Computed values

r2SCAN gives B4CdSn in No. 47 a mean atomic volume of 11.7 Å³ per atom.
PBEsol predicts that ordered Cd0.5Hg0.5Se0.5Te0.5 in No. 156 (uniaxially strained by -1.5% along [0001]) has a mean atomic volume of 31.3 Å³ per atom.
PBEsol predicts that CuMnTe7V2 in No. 5 has a mean atomic volume of 27.1 Å³ per atom.
PET-MAD-S 1.6 (machine-learned potential) gives CHfSiW in No. 160 (biaxial ε_∥ = -1.6%, (0001) plane) a mean atomic volume of 13.8 Å³ per atom.
PBE+U gives Co2Al2O5 in P63/mmc a mean atomic volume of 10.5 Å³ per atom.
PET-OMAD-S (machine-learned potential) predicts that ordered HgS0.5Se0.5 in No. 8 (biaxial ε_∥ = +0.8%, (010) plane) has a mean atomic volume of 27.2 Å³ per atom.
PET-MAD-S 1.6 (machine-learned potential) gives HgS3Te3Zn5 in No. 156 a mean atomic volume of 25.1 Å³ per atom.
MACE-MPA-0+D3(BJ) (machine-learned potential) predicts that InCuGa2O4 in P-6m2 (+0.8% biaxial strain in the (10-10) plane) has a mean atomic volume of 12.3 Å³ per atom.
PBEsol gives Al3LaO12Sr3Ta in No. 38 a mean atomic volume of 11.4 Å³ per atom.
PBEsol predicts that FeMnO6Y2 in No. 187 (at p = 16 GPa) (remark: not the ground state) has a mean atomic volume of 11.2 Å³ per atom.
PBEsol predicts that LuPb2TaO6 in P4/mmm has a mean atomic volume of 14.2 Å³ per atom.
PBEsol gives BC2N in No. 25 a mean atomic volume of 5.8 Å³ per atom.
PET-OMat-S+D3(BJ) (machine-learned potential) predicts that MoSeTe in P63mc (-0.5% biaxial strain in the (0001) plane) has a mean atomic volume of 21.6 Å³ per atom.
PBEsol predicts that Al2O6ScY in No. 164 (biaxial ε_∥ = +0.8%, (11-20) plane) has a mean atomic volume of 11.1 Å³ per atom.
PBE predicts that AlRu2Ta in No. 123 (uniaxially strained by +1.5% along [100]) has a mean atomic volume of 14.9 Å³ per atom.
PET-OMat-S (machine-learned potential) gives ClCsI2Sn in No. 47 a mean atomic volume of 44.1 Å³ per atom.
MACE-MPA-0 (machine-learned potential) predicts that Ba2Hf3O9Sr in No. 25 has a mean atomic volume of 14.6 Å³ per atom.
MACE-MPA-0 (machine-learned potential) gives hexagonal zinc telluride in No. 186 a mean atomic volume of 29.9 Å³ per atom. As measured, it has a volume of 27.59 Å³/atom (diffraction).
PW91 gives CInTi2 in No. 194 (at p = 6 GPa) a mean atomic volume of 14.6 Å³ per atom.
AM05 predicts that ordered Hf0.5Ti0.5O2 in No. 26 (biaxial ε_∥ = +1.5%, (100) plane) has a mean atomic volume of 18.8 Å³ per atom.
PBE gives C5GeSi2 in No. 8 a mean atomic volume of 9.6 Å³ per atom.
r2SCAN predicts that NaAu2 in Fd-3m has a mean atomic volume of 20.2 Å³ per atom. Measurements on NaAu2 (Fd-3m) find a volume of 20.16 Å³/atom (diffraction).
MACE-MPA-0 (machine-learned potential) gives cubic caesium lead bromide (at p = 1.5 GPa) a mean atomic volume of 40.7 Å³ per atom. Experimentally, CsPbBr3 (Pm-3m) at ambient pressure has a volume of 40.45 Å³/atom (diffraction).
r2SCAN predicts that AlIn2O6Sc in No. 146 has a mean atomic volume of 11.3 Å³ per atom.